Simulation summary

r2SCAN meta-GGA run on thortveitite-type indium pyrosilicate, niobium at the silicon position, doped with 25% niobium (remark: doubtful: the moment doesn't fit the electron count, so bands are partly filled on this k-mesh) finished: net spin moment of the cell = 0.835 μB, largest spin moment on one atom = 0.376 μB
r2SCAN+SOC run on CuAg3Zn2Sn2S8 in P1, no. 1 finished: energy of mixing from Cu2ZnSnS4 and Ag2ZnSnS4 in the Pmc21 structure = 5.959 meV/atom
vdW-DF-cx run on Hf3ZrSe6Te2 in Cm, no. 8 finished: density of states within about 0.4 eV of the Fermi level = 0.163 states/eV per atom
DFT (PBEsol) run on W3S2Te2Se2 in Imm2, no. 44 (remark: doubtful: it includes the strain energy of another functional's geometry) finished: formation energy = -0.5 eV/atom
HSE06 hybrid DFT run on Mg-Pt-Bi compound Mg8Pt2Bi3 in Cmmm, no. 65, (100) face, thickness t = 13.4 Å finished: work function = 3.8 eV
AM05 run on La-Pd-Pt-Al compound La2Pd7PtAl6 in Pm, no. 6 finished: density of states within about 0.4 eV of the Fermi level = 0.486 states/eV per atom
DFT (PBEsol) run on Co-Al compound Co2Al5 in P63/mmc, no. 194, tin at the cobalt position (12-fold site), 1 out of 8 finished: density of states within about 0.4 eV of the Fermi level = 0.387 states/eV per atom
r2SCAN meta-GGA run on magnesium cadmium zinc sulfide (MgCdZn6S8) in P-42m, no. 111 finished: lattice constant a = 5.486 Å, lattice constant c = 10.96 Å
r2SCAN meta-GGA run on Ba2Pd6GeAs in R-3m, no. 166 finished: lattice constant a = 6.710 Å, lattice constant c = 16.75 Å, density = 8.092 g/cm³, mean distance to the nearest neighbour = 2.618 Å, shortest distance between two atoms = 2.450 Å
HSE06 hybrid DFT run on germanium disulphide (GeS2) in I-42d, no. 122, tellurium at the sulfur position, doped with 12.5% tellurium finished: lattice constant a = 5.849 Å, lattice constant c = 9.202 Å, mean distance from the doped site to its 2 nearest neighbours = 2.558 Å, change in volume per atom = 6.233 %
HSE06 hybrid DFT run on Ra2ScSbO6 in Fm-3m, no. 225 finished: theoretical widest gap near the Fermi level = 5.176 eV, theoretical gap between filled and empty levels = 5.176 eV
rev-vdW-DF2 run on InGaAl2O6 in C2/c, (001) surface, 10.4 Å film finished: ionization energy = 7.1 eV
r2SCAN meta-GGA run on sodium gold iodide (NaAuI3) in C2/m, no. 12, (100) face, thickness t = 11.0 Å finished: electron affinity = 5.3 eV
DFT (PBEsol) run on Sc-Ni compound ScNi2 in Fd-3m, no. 227, titanium at the scandium position, 1 out of 8 finished: density of states within about 0.4 eV of the Fermi level = 0.854 states/eV per atom
AM05 run on barium copper selenide (BaCu2Se2) in Pnma, no. 62 finished: theoretical band gap = 0.8 eV; vs experiment: optical gap 1.8 eV (roughly, at room temperature, by optical transmission and diffuse reflectance, on a polycrystal)
r2SCAN meta-GGA run on InAl6P4As3 in R3m, no. 160, germanium at the phosphorus position (site 3 of 4), 1 out of 12 finished: substitution energy = 2.3 eV